With r2SCAN meta-GGA, we obtain for a (211)-oriented surface of tetragonal Ga2RuNi (No. 123) (ISPIN = 1) a surface energy of 1.70 J/m².
Calculations on orthorhombic HfCa2O4 (No. 55) with r2SCAN meta-GGA yield a volume of 13.1 Å³ per atom.
Calculations on monoclinic In2ZnGeN4 (No. 7) with r2SCAN+rVV10 yield an energy of formation of -0.25 eV per atom.
With r2SCAN+U (on a learned potential's structures, which DFT didn't relax again where its forces were small, with any size correction from that potential's own relaxations), we obtain for monoclinic VNdO3 (No. 11) a migration barrier for interstitial H in all three directions of 0.566 eV.
Calculations on a (130)-oriented surface of orthorhombic ZnSc3O (No. 63) (slab: large) with BEEF-vdW, on RPBE's structures yield an adsorption energy of H by BEEF-vdW of -1.15 eV.
With HSE06 hybrid DFT, we obtain for orthorhombic AgY2S (No. 63) a calculated band gap of 0.00 eV.
Calculations on trigonal PdCo2Te6 (No. 162) with r2SCAN+rVV10 yield an energy of formation of -0.24 eV per atom.
Calculations on a (20-3)-oriented surface of monoclinic Mo2Mg4O9 (No. 15) with r2SCAN meta-GGA yield a surface energy of 1.10 J/m².
With r2SCAN meta-GGA, we obtain for a (100)-oriented surface of orthorhombic Bi2SeS2 (No. 62) an ionization potential of 5.65 eV.
With r2SCAN meta-GGA, we obtain for chlorine in an interstitial position (Cl_i) in hexagonal CoCN2 (No. 194) (remark: with the framework broken) a binding energy of one added Cl atom of -3.18 eV.
Calculations on Ho2Mn2O7 (Fd-3m) with r2SCAN meta-GGA (remark: 4f moments left out) yield a net moment of 0.55 μB per atom. When Ho2Mn2O7 (Fd-3m) is measured, the saturation moment per atom is 1.127 μB (powder, SQUID saturation magnetisation at 5 K).
Calculations on a neutral nitrogen vacancy (V_N) in rhombohedral Sn2Ti5N3 (No. 166) with r2SCAN meta-GGA yield a change of the net moment by a vacancy of 0.00 μB.
With r2SCAN+rVV10, we obtain for orthorhombic BaKPS4 (No. 62) a density of 2.91 g/cm³, an energy above competing phases of -5 meV/atom and a cohesive energy of 4.12 eV/atom.
With r2SCAN meta-GGA, we obtain for cubic OsV (No. 221) a shear modulus of 142 GPa and a Young's modulus of 367 GPa.
Calculations on a (10-11)-oriented surface of hexagonal Hf5Si3 (No. 193) with r2SCAN meta-GGA yield a surface energy of 2.20 J/m².
Calculations on Na2Mo3Te3O16 (C2) with HSE06 hybrid DFT yield a calculated least direct gap of 3.80 eV. In the lab, Na2Mo3Te3O16 (C2) shows a band gap of 2.95 eV.
Calculations on Ti4GaN2 (P63/mmc) with r2SCAN meta-GGA yield a mean surface energy of the equilibrium shape of 2.137 J/m², a share of the equilibrium shape on its main form of face of 41 %, a flatness of the equilibrium shape of 1, an elongation of the equilibrium shape of 1.24, a sphericity of the equilibrium shape of 0.94 and a formation energy of a 5 nm particle of -1.154 eV per atom.
With r2SCAN+rVV10, at 300 K with vibrations, we obtain for hexagonal Sn3Zr5 (No. 193) a volume at 300 K with vibrations by r2SCAN of 22.73 Å³ per atom.
Calculations on CoSn-type TlPt with r2SCAN meta-GGA yield a density of 15.16 g/cm³, a cohesive energy of 4.03 eV/atom and a states at Fermi level of 0.271 per eV per atom.
With r2SCAN+rVV10, we obtain for CuAlTeSe (Cc) a net moment of 0.00 μB per atom.
With r2SCAN meta-GGA, we obtain for a neutral selenium vacancy (V_Se) in monoclinic CsAsSe3 (No. 4) (Se-rich) a defect formation energy of 0.79 eV.
With r2SCAN meta-GGA, we obtain for orthorhombic Ru2ThB2 (No. 70) a bulk modulus of 202 GPa.
Calculations on cobalt in an interstitial position (Co_i) in n = 3 Ruddlesden–Popper Ti3Sr4O10 with a hydrogen-like model (on r2SCAN's band mass) (remark: a hydrogen-like estimate) yield a defect's donor level, below the conduction-band bottom of 0.00 eV.
With r2SCAN meta-GGA, we obtain for orthorhombic MnYO3 (No. 62) a lowest optical vibration at Γ of 101 cm⁻¹.